First-principles data

[HSE06] Pt-Ni-Al compound PtNiAl3 (space group P21/m): calculated band gap Eg = 0.00 eV
[SCAN+rVV10] AlSe (space group R-3m): cell volume per atom = 25.1 Å³/atom
[vdW-DF2] AlScHg4Rb2Te8 (space group P222): harmonic mean of the directional hole effective masses = 1.097 m_e, ΔH_mix relative to RbHg2ScTe4 (I222) and RbHg2AlTe4 (I222) = 1.748 meV/atom
[PET-OMat-S (machine-learned potential)] Fe-Co-Ni compound Fe3Co3Ni (space group I4mm): cell volume per atom = 11.2 Å³/atom
[PBEsol] (101)-oriented ordered Ta0.2Nb0.8Mn surface (space group P4/mmm), 11.9 Å film: surface energy per unit area = 3.47 J/m2
[MACE-MPA-0 (machine-learned potential)] lanthanum cerium indium germanide (LaCeInGe2) (space group Cmmm): shear sound speed (polycrystalline) = 2.107 km/s, Debye temperature ΘD from the average sound velocity = 237.3 K
[SevenNet-0 (machine-learned potential)] Pb2SeO4F2 (space group C2/c): bulk modulus K = 47 GPa
[rev-vdW-DF2] ordered Al1.5In0.5Se5 (space group P1): cell volume per atom = 25.7 Å³/atom
[r²SCAN] beta-cristobalite silica (space group I-42d), Na dopant on a Si site, 1 in 16: total magnetic moment per cell = 3 μ_B, largest on-site spin moment = 0.521 μ_B
[PET-OMat-S (machine-learned potential)] Cu3Sc2AlSiSe8 (space group P-4): cell volume per atom = 24.4 Å³/atom
[HSE06] PbI2 (space group P3m1), sheet, 3 layers: calculated smallest direct gap = 3.079 eV [expt.: PbI2 (R-3m): band gap = 2.98 eV (film, 1 layer, scanning tunnelling spectroscopy)]
[r²SCAN] Al5InAs4Sb2 (space group P3m1), Hg dopant on an Al site (site 4 of 5), 1 in 20: energy of substitution = 1.11 eV
[PBEsol] Sr2Cu (space group I4/mmm), (101) surface, 11.0 Å film: DOS near EF (about ±0.2 eV) = 0.860 states/eV per atom
[PBEsol] Ca-Ag-Zn compound Ca5Ag4Zn (space group P4/mmm) (remark: without LO-TO splitting): highest-frequency Γ mode without LO–TO splitting = 190 1/cm
[AM05] yttrium platinum antimonide (Y2Pt9Sb) (space group P4/mmm), Zr dopant on an Y site, 1 in 4: DOS near EF (about ±0.4 eV) = 0.452 states/eV per atom
[r²SCAN] Au3CuSn4 (space group P-3m1), neutral Au vacancy (site 2 of 4), 48-atom cell, from the pure elements: formation enthalpy = 0.50 eV
[HISS] CoSeBr (space group C2/m), two-dimensional (2D) nanosheet, 2 layers: calculated band gap Eg = 2.46 eV
[TM] tetragonal potassium niobate, Hf dopant on a Nb site, 1 in 6 (remark: doubtful: the moment doesn't fit the electron count, so bands are partly filled on this k-mesh): total magnetic moment per cell = 0.541 μ_B, largest on-site spin moment = 0.046 μ_B
[BLYP] titanium niobium germanide (TiNb2Ge6) (space group C222): DOS near EF (about ±0.4 eV) = 0.344 states/eV per atom
[HSE06] barium gold zinc silicide (BaAuZn2Si) (space group I4mm), (100) facet, 4.4 Å film: calculated band gap Eg = 0.00 eV
[HSE06] thallium(I) phosphate (space group P63), As dopant on a P site, 1 in 4: calculated largest gap near EF = 3.420 eV, calculated gap between the highest occupied and lowest unoccupied levels = 3.420 eV
[r²SCAN] Sr2AgGa (space group P4/mmm), (110) surface, 10.8 Å film: work function φ = 2.65 eV
[v2-sregTM] Fe2Ga2S5 (space group P-3m1), sheet, 1 layer (remark: not the ground state): EA = 4.32 eV
[r2SCAN+SOC] Ti11SbAl4C8 (space group Pm), close pair (remark: doubtful: it includes the strain energy of another functional's geometry): binding energy Eb of the defect pair (negative for attraction) = 0.164 eV
[r²SCAN] chalcopyrite zinc germanium phosphide (space group I-42d), Cr dopant on a Zn site, 1 in 8: lattice parameter a = 5.458 Å, lattice parameter c = 10.72 Å, mean distance between the dopant and its 4 nearest neighbours = 2.377 Å, change in average atomic volume = 0.477 %
[PBEsol] niobium copper phosphide (Nb6CuP2) (space group P-62m): DOS near EF (about ±0.4 eV) = 0.755 states/eV per atom, Hill shear modulus = 54.70 GPa, modulus of elasticity (Hill average) = 150.9 GPa, c11 = 271.2 GPa, c12 = 218.7 GPa, c13 = 149.9 GPa
[SevenNet-0 (machine-learned potential)] barium silver fluoride (BaAgF6) (space group C2/m) (remark: doubtful): ΔHf = -2.00 eV per atom
[HSE03] Ru-Rh-Co-Al compound Ru3Rh2CoAl6 (space group Immm), (001) facet, 6.3 Å film: DOS near EF (about ±0.2 eV) = 0.365 states/eV per atom
[PBEsol] barium indium lead phosphide (Ba2InPbP) (space group P21/m), (010) facet, 9.5 Å film: EA = 3.16 eV
[r²SCAN] potassium hafnium tantalum oxide (K2HfTaO6) (space group Fm-3m): lattice parameter a = 8.141 Å
[PET-MAD-S 1.6 (machine-learned potential)] zirconium indium nitride (Zr4InN3) (space group P63/mmc), neutral missing Zr atom (3-fold site), 48-atom cell, from the pure elements: formation enthalpy = 2.82 eV
[optPBE-vdW] Rh3Ni (space group I4/mmm), (100) surface, 7.4 Å film: DOS near EF (about ±0.2 eV) = 2.011 states/eV per atom, largest on-site spin moment = 0.000 μ_B